Te-site Br (BrTe) (site 3 of 3) in ordered MoSSe<sub>0.25</sub>Te<sub>0.75</sub> (P3m1, trigonal) (sublattice concentration 1/9) was studied in rev-vdW-DF2 (remark: doubtful), where its net spin magnetic moment per cell equals 0.369 μB and its largest on-site spin moment equals 0.078 μB.

Within r2SCAN, a (100) film of Y2Ni2Ge (about 8 Å thick (on the ordered crystal's own axes), with Cu for the outermost Ni) is found to have a calculated band gap of 0.00 eV.

Within LDA, Hf-site Nb (NbHf) in hafnium tin sulfide (HfSnS<sub>4</sub>) (P2/m, monoclinic) (biaxial strain: +1.5%, strain plane: (100) ({0001} in the hexagonal basis), doping level: 1 in 4) is found to have a calculated HOMO-LUMO gap of 0.000 eV.

A neutral Mg-site vacancy (VMg) in a sheet of calcium magnesium iodide (CaMg<sub>2</sub>I<sub>6</sub>) (27-atom simulation cell) was studied in PBEsol, where its z<sub>max</sub> − z<sub>min</sub> of the atomic positions equals 4.332 Å, its average outward breathing displacement of the defect's nearest neighbours equals -0.099 Å and its largest host-atom relaxation distance equals 2.026 Å.

Within PBE0@PBE, zinc-blende InP (F-43m) is found to have a calculated band gap of 1.98 eV. As measured, it has a band gap of 1.42 eV.

Within PBE+D3(BJ), a sheet of WTeSe (Pm, monoclinic) (1-layer-thick film) is found to have a cleaving energy of 0.58 J m⁻².

A (110)-oriented surface of SiO<sub>2</sub> (C222<sub>1</sub>, orthorhombic) (4.4 Å slab) was studied in PBEsol, where its calculated lowest direct bandgap equals 5.487 eV. Measurements on bulk SiO2 (P42/mnm) find an optical gap of 8.75 eV (single crystal, 290 K, optical absorption threshold).

Within rev-vdW-DF2, a (010)-oriented surface of zirconium titanium niobium nitride (ZrTiNbN<sub>3</sub>) (Imm2, orthorhombic) (8.8 Å slab) is found to have a density of states within about 0.2 eV of the Fermi energy of 0.386 states/eV per atom.

Within PBE+D3(BJ), a sheet of MoOS (P4/nmm) (2 layers) is found to have an average distance from each atom to its closest neighbor of 2.250 Å, a z<sub>max</sub> − z<sub>min</sub> of the atomic positions of 12.94 Å and an average spacing between neighboring layers of 7.842 Å.

A (111)-oriented surface of cubic BaCl<sub>2</sub> (Fm-3m, cubic) (4.2 Å slab) was studied in r2SCAN, where its calculated lowest direct bandgap equals 6.007 eV.

Within PBE, a (100)-oriented surface of barium sulfide (BaS<sub>2</sub>) (Cmmm, orthorhombic) (10.8 Å slab) is found to have an average distance from each atom to its closest neighbor of 2.474 Å, a z<sub>max</sub> − z<sub>min</sub> of the slab's atomic positions of 8.554 Å and a closest atom–atom distance of 2.114 Å.

Within rigid-ion Morse (force field), scandium aluminum oxide (Sc<sub>3</sub>AlO<sub>6</sub>) (R3, rhombohedral) is found to have a G<sub>VRH</sub> of 103.4 GPa, a Young's modulus (Voigt–Reuss–Hill average) of 268.1 GPa, a highest Gamma-point phonon wavenumber of the calculated cell of 796.4 cm-1, an enthalpy of mixing ΔH<sub>mix</sub> from the R-3c end members Sc<sub>2</sub>O<sub>3</sub> and Al<sub>2</sub>O<sub>3</sub> of 75.35 meV per atom, a Poisson's ratio from the Hill-averaged bulk and shear moduli of 0.297 and a polycrystalline longitudinal sound velocity of 9.539 km s⁻¹.